Computed values

At the RPA@r2SCAN level, CsCuSe (P63/mmc) (remark: doubtful: it includes the strain energy of another functional's geometry) shows a formation energy per atom of -0.86 eV/atom.
According to M06-SX, B2 strontium monotelluride (under an applied pressure of 1 GPa) has a photon energy at which the absorption coefficient reaches 10 μm⁻¹ of 2.610 eV, a reflectivity at 589 nm of 23.10 %, a 589 nm refractive index of 2.851, an absorption index k at 589 nm of 0.013, a 193 nm refractive index of 1.773 and an absorption index k at 193 nm of 2.304. In the lab, SrTe (Fm-3m) at ambient pressure shows a refractive index of 2.41 (at 589 nm).
According to r2SCAN+D3(BJ)-ATM, the strontium hafnium titanium oxide Sr2HfTiO6 (P4/mmm) (under an applied pressure of 5 GPa) has a cell volume per atom of 12.6 Å³ per atom.
At the vdW-DF3-opt1 level, KClF6 (R-3m) (remark: doubtful) shows a directionally averaged hole effective mass (harmonic mean) of 4.931 m_0.
According to PBEsol, zinc-blende CdS (F-43m) (+3% uniaxial strain along [110], other dimensions held) has a directionally averaged hole effective mass (harmonic mean) of 0.280 m_0, an E_strained − E_unstrained of 6.160 meV atom⁻¹ and a σ_uniaxial (tensile > 0) of 2.630 GPa. In experiments on unstrained CdS (P63mc), the hole mass is 0.8 m_e (300 K).
At the r2SCAN level, dimagnesium silicate (C2/m) shows a cell volume per atom of 9.1 Å³ per atom. In experiments on Mg2SiO4 (Pnma), the volume is 10.37 Å³/atom (295 K, diffraction).
At the r2SCAN+SOC level, the Ta-Ti-Co-Cu compound TaTiCo3Cu (R3m) shows a density of states within about 0.2 eV of the Fermi energy of 1.145 states/eV per atom.
At the MS-PBEl level, Sn3Pb2Si (P3m1) shows a density of states within about 0.4 eV of the Fermi energy of 0.180 states/eV per atom.
According to LDA, the Ir-Ag-Zn-Ga compound IrAgZnGa (F-43m) has an elastic stiffness constant C44 of 100.5 GPa and a Voigt-Reuss-Hill Poisson ratio ν_VRH of 0.397.
At the PBEsol level, B5P2As2Sb (R3m) shows an average electron effective mass of 0.31 m_0.
At the PBEsol level, the titanium selenide Ti3Se5 (C2/c) (ε_[010] = +1.2%, uniaxial) shows a density of states within about 0.4 eV of the Fermi energy of 0.640 states/eV per atom, an E_strained − E_unstrained of 0.756 meV atom⁻¹ and a σ_uniaxial (tensile > 0) of 1.249 GPa.
At the HSE06+D3(BJ) level, the palladium tin sulfide Pd2SnS6 (C2/m) shows a calculated Eg^dir of 1.468 eV.